Calculated properties

When the aqueous cleavage of the Si-N bond of Si(NH2)2F-NHSiH3 (a cluster model of silicon nitride) by F⁻ (3 further explicit waters, etchant at 1 mol/L, associative path) is calculated with DLPNO-CCSD(T)/CBS//B3LYP-D4 plus ωB97M-V/SMD solvation (remark: this method missed its lab check; the change with temperature is unreliable; ωB97M-V's Si-N barriers are far below those from measured etch rates), the log₁₀(k_TST/s⁻¹) per bond (80 °C, [etchant] = 1 M) is -0.5.
We ran rev-vdW-DF2//r²SCAN+rVV10 on the reaction Hf(MeCp)2Me(OMe) → Hf(MeCp)2(OMe)* + Me* (Hf(MeCp)2Me(OMe) = methoxo(methyl)bis(methylcyclopentadienyl)hafnium) at a full inhibitor layer of acetylacetone (enol) (bound by Hacac → C5H7O2* + ½ H2; 2.7 per nm²), less one molecule per cell, on bare Cu(111) (1.48 nm² cell) (remark: not checked against measurements; a lower path may exist; from a constrained structure, not a true saddle; the inhibitors move aside, over an unknown barrier) and found that its transition-state energy referenced to the reactants at infinite separation is 0.65 eV, its Ea from the adsorbed state is 1.62 eV and its inhibitor-induced shift in transition-state energy (inhibited minus uninhibited surface, each at its best site) is 0.94 eV.
When a Cl atom (bonded to Al, and to Hf of the surface) of intact adsorbed AlCl3 on a-HfO2 (6.7 OH/nm²) (0.84 nm⁻² coverage) is calculated with r²SCAN ΔSCF on r²SCAN+rVV10 geometries (remark: its lab check passed, but had no case like this; one small patch, and a learned potential made the glass; a bond of the surface opens), the BE(Cl 2p3/2) relative to E_vac of the surface prior to adsorption (single-line experimental calibration) is 203.77 eV.
In experiments on Cd2Au4Ca (I4/mmm), a = 7.107, c = 5.502 Å (single crystal, single-crystal X-ray diffraction). We ran DFT-r2SCAN on tetragonal Cd2Au4Ca (I4/mmm, No. 139) and found that its cell parameter a is 7.154 Å and its c is 5.555 Å.
When CNC(CH3)NCHO(a) → CNC(CH3)NCO(a) + H(a) on the Ir(111) facet is calculated with RPBE//rev-vdW-DF2 (remark: not checked against measurements), the reaction energy with each species adsorbed separately is -0.27 eV.
We ran r²SCAN + a Boltzmann size-effect model on hexagonal pentatitanium trisilicide (P6_3/mcm, No. 193) (orientation-averaged, single crystal, diffuse surface scattering (p = 0)) (remark: not checked against measurements; its bulk resistivity comes from a calculation that missed its lab check) and found that its ρ_film (5 nm, 295 K) is 73.5 μΩ·cm, its ρ_film (10 nm, 295 K) is 61.5 μΩ·cm, its ρ_film (20 nm, 295 K) is 55.7 μΩ·cm and its ρ_film (50 nm, 295 K) is 52.5 μΩ·cm.
We ran ωB97X-D3(BJ) on the gas-phase conversion of MoCl4 to Mo(SiCl3)Cl3 via silylation by SiHCl3 with release of HCl and found that its r(Mo–Si) for the bond formed in the first product is 2.43 Å, its Mo–Si Mayer bond order in the first product (new bond) is 1.02, its Hirshfeld charge q(Mo) in the first product is 0.49 e, its H-Cl distance (new bond, second product) is 1.28 Å and its BO_Mayer(H–Cl) of the new bond in product 2 is 0.99.
When an O atom (neighbours Zn at 1.99 Å (which has 4 O), Zn at 2.05 Å (4 O), In at 2.12 Å (5 O), In at 2.20 Å (6 O)) in a-In–Ga–Zn–O with cation ratio In:Ga:Zn = 5:1:6 (quenched, defect-free, sample ID 1) is calculated with DFT-r2SCAN (remark: not checked against measurements; a learned potential made the glass), the O 1s XPS binding energy shift (initial-state approximation) referenced to the mean of all O sites in the defect-free film is 0.23 eV.
When a Fe–H defect pair (Fe_i–H_i) in elemental silicon (charge +2, spin 3/2, about Cs symmetry, nucleus: Fe with 10 Si at 2.42 to 2.81 Å, part of the defect and with the most spin) is calculated with PBEsol on HSE06 geometries, the spin density integrated over the atom's Voronoi cell is 1.998 electrons.
We ran r²SCAN+rVV10 on wurtzite AlN with Sc on 16.7% of the cation sites ((0001) film at -3% biaxial strain, one quasi-random Al40Sc8N48 cell, lowest unconstrained path found for polarization reversal in 48 formula units) (remark: not checked against measurements) and found that its energy barrier for polarization reversal is 86.6 meV per formula unit.
When the dissociative (e,2e) reaction of gas-phase NH2F leading to neutral NHF and the H⁺ ion is calculated with ωB97M-V//ωB97X-D3(BJ) (remark: not checked against measurements), the 0 K thermochemical limit for the reaction is 17.26 eV.
We ran DFT (LDA) on polar orthorhombic (Pca21) HfO2 with Pr on 12.5% of the cation sites and compensating vacancies on 3.12% of the O sites (stress-free, one quasi-random Hf28Pr4O62 cell, single domain, axis 1 the long one and 3 along the polarization as counted from fluorite) (remark: not checked against measurements; the polar phase is strongly distorted) and found that its piezoelectric modulus e33 is -0.36 C/m2, its piezoelectric modulus e31 is 0.06 C/m2, its piezoelectric modulus e32 is -0.44 C/m2, its piezoelectric modulus e15 is 0.31 C/m2 and its piezoelectric modulus e24 is 0.72 C/m2.
When Si-terminated Mo3Si(110) with one Mo atom 2.4 Å below the surface replaced by P is calculated with r²SCAN+rVV10 on rescaled rev-vdW-DF2 geometries (remark: the same calculation in rev-vdW-DF2 missed its lab check on pure metals), the substitution energy E_sub with PH3 gas minus 3/2 H2 as the P reservoir and solid Mo as the Mo reservoir is 0.98 eV and the E_seg (vs. equivalent site 4.1 Å deep, negative when this site is preferred) is -0.02 eV.
We ran ωB97M-V/C-PCM//B3LYP-D4 on Ti-O bond scission by aqueous HF2⁻ in Ti(OH)3-OSi(OH)3 (a model cluster for Ti silicate) (3 additional explicit waters, etchant concentration 1 mol/L, via initial coordination of the entering group to the metal) (remark: this method missed its lab check; the change with temperature is unreliable; the metal has fewer neighbors than in many solids, so may react far more easily than its film; the metal may hold too few waters; ωB97M-V's barriers on metals are below measured ones; forms with a further bridge, which can be much lower, were left out) and found that its log₁₀(k_TST/s⁻¹) per bond (80 °C, [etchant] = 1 M) is 4.8.
We ran r²SCAN with semicore states on an O atom (bonded to 2 In and 1 Ga at 1.84 to 2.12 Å) in low-density a-InGaZnO4 (ρ = 4.75 g/cm³) (quenched, defect-free, sample ID 5) (remark: such values missed their lab check; a learned potential made the glass) and found that its ¹⁷O C_Q is 5.12 MHz.
We ran DFT-r2SCAN on the Σ9 (111)/(-1-15)[1-10] asymmetric tilt grain boundary in fluorite NiSi2 (remark: a lower structure may exist) and found that its closest Ni-Ni approach is 2.45 Å, its shortest Ni–Si interatomic distance is 2.15 Å and its closest Si-Si approach is 2.34 Å.
We ran ωB97M-V//ωB97X-D3(BJ) on gaseous Mg(SH)⁻ (anion of: (sulfanyl)magnesium) and found that its lowest-energy spin multiplicity is 1.
We ran ωB97M-V//ωB97X-D3(BJ) on the gas-phase dissociative electron attachment e⁻ + MeN=CH2 → CH2NCH2⁻ + H (parent molecule: N-methylmethanimine) (remark: not checked against measurements) and found that its 0 K thermochemical limit for the reaction is 3.14 eV.
When MoCl5 adsorbed on a full inhibitor layer of HCOOH (bound by HCOOH + OH* → CHO2* + H2O; 4.1 per nm²) on a-SiO2 (4.1 OH/nm²) (1.45 nm² supercell) is calculated with transition-state theory on rev-vdW-DF2//r²SCAN+rVV10 (remark: not checked against measurements; one patch of a glass that a learned potential made; the slab has a lower form; with estimated vibrations), the Arrhenius activation energy Ea,des for desorption of the intact molecule, T = 400 °C is 0.75 eV, the log10(k_des/s⁻¹) for molecular desorption at 250 °C is 10.3, the log10(k_des/s⁻¹) for molecular desorption at 400 °C is 12.0 and the log10(k_des/s⁻¹) for molecular desorption at 550 °C is 13.0.
When the reaction N-WCl4* + NH3 → N-WCl3(NH2)* + HCl (co-reactant's ligand exchange; following N-H* + WCl5 → N-WCl4* + HCl; the grafted W is bonded to one N of the surface; one surface proton has also moved) on β-Si3N4(0001) with 6.0 NH2 and 6.0 NH per nm² (1.50 nm² cell) is calculated with r²SCAN+rVV10, the ZPE contribution to the surface reaction barrier Ea, referenced to the adsorbed reactant is -0.02 eV, the ZPE contribution to the saddle-point energy relative to the separated reactants is 0.10 eV, the zero-point energy correction to the adsorption energy before reaction is 0.12 eV and the change in the reaction energy on including ZPE, for separated reactants going to separated products is -0.08 eV.
We ran ωB97X-D3(BJ) on the initial complex of ZrCl4 with Zn(C2H5)2 on the gas-phase ligand-exchange pathway to Zr(C2H5)Cl3 + Zn(C2H5)Cl (spin singlet) and found that its relative entropy at 298 K and 1 bar (vs. separated reactants) is -170.8 J/(mol K), its d(Cl–Zn) of the additional bond between the reactants is 2.77 Å, its MBO of the extra Cl–Zn bond between the two reactants is 0.15 and its Hirshfeld group charge Q of the atoms originating from the first reactant is -0.13 e.
We ran RPBE//rev-vdW-DF2 on the reaction Ru(C2H5)F4* → Ru(C2H4)F4* + H* on Al-terminated RuAl(100) (remark: this method puts whole depositions too far uphill) and found that its reaction energy with each species adsorbed separately is 0.13 eV.
We ran ωB97X-D3(BJ) on gaseous CF3NF2⁺ (doublet, cation of: pentafluoromethylamine) and found that its minimum C-F bond length is 1.276 Å, its max. C-F bond distance is 1.282 Å, its C-N internuclear distance is 1.737 Å and its d(N-F) is 1.288 Å.
We ran scalar-relativistic LDA on an isolated pair of neutral O and Ca atoms (lowest electronic state found, head-on collision, by centre-of-mass energy) (remark: not checked against measurements) and found that its internuclear separation at closest approach for E = 1 eV is 1.273 Å, its internuclear separation at closest approach for E = 3 eV is 1.225 Å, its internuclear separation at closest approach for E = 10 eV is 1.106 Å, its internuclear separation at closest approach for E = 30 eV is 0.938 Å, its internuclear separation at closest approach for E = 100 eV is 0.739 Å and its internuclear separation at closest approach for E = 300 eV is 0.558 Å.